{"formula": "Au2LaNi", "sg": "Cmcm", "xc": "r2SCAN-L", "density of electronic states g(E) within roughly 0.2 eV on either side of the Fermi level [states/eV per atom]": 0.522}
{"formula": "Al2AuCu3(001)", "sg": "I4_1/amd", "case": "5.7 Å thick", "xc": "r2SCAN+rVV10", "γ_surf [J/m2]": 1.94}
{"formula": "Ge3Sc5", "sg": "P6_3/mcm", "case": "substitutional W on the Sc site (8-fold site), site fraction 1/20", "xc": "WC", "density of electronic states g(E) within roughly 0.4 eV on either side of the Fermi level [states/eV per atom]": 0.696}
{"formula": "silver(I) selenide (Ag2Se)", "sg": "Pnma", "case": "(010) slab, 7.2 Å thick", "xc": "HLE16", "computed direct band gap [eV]": 1.285, "measured": "bulk Ag2Se (P212121): band gap = 0.2 eV (polycrystal)"}
{"formula": "LaPSZn(11-20)", "sg": "R-3m", "case": "8.6 Å thick", "xc": "PBEsol", "computed E_gap [eV]": 1.47}
{"formula": "CN4Nb3Ta2", "sg": "P-6m2", "case": "substitutional Se on the N site (next to 3 Nb and 3 Ta), site fraction 1/16", "xc": "HSE06", "density of electronic states g(E) within roughly 0.4 eV on either side of the Fermi level [states/eV per atom]": 0.207}
{"formula": "Pd3SiSr3", "sg": "P-1", "case": "neutral Sr monovacancy (next to 6 Pd and 2 Si), 28-atom host supercell, chemical potentials taken from the elemental phases", "xc": "HSE06", "remark": "doubtful: it includes the strain energy of another functional's geometry", "formation energy [eV]": 2.14}
{"formula": "HgI4SnTl2", "sg": "C2/m", "xc": "MACE-MPA-0 (machine-learned potential)", "ΔHf [eV atom⁻¹]": -0.65}
{"formula": "Cu2HgS3SeSn", "sg": "Cm", "case": "substitutional I on the Se site, site fraction 1/4", "xc": "N12", "computed E_LUMO − E_HOMO [eV]": 0.000}
{"formula": "Al7P3As4", "sg": "R3m", "case": "neutral Al-on-As antisite (site 2 of 4), 56-atom cell", "xc": "PBEsol", "computed E_LUMO − E_HOMO [eV]": 0.000}
{"formula": "CdZn4S3Se2", "sg": "I-4m2", "xc": "Stillinger-Weber (force field)", "remark": "without LO-TO splitting", "highest optical phonon frequency at Γ [1/cm]": 454}
{"formula": "VOBr2", "sg": "Immm", "xc": "r2SCAN+rVV10", "total magnetic moment per atom [μB per atom]": 0.25}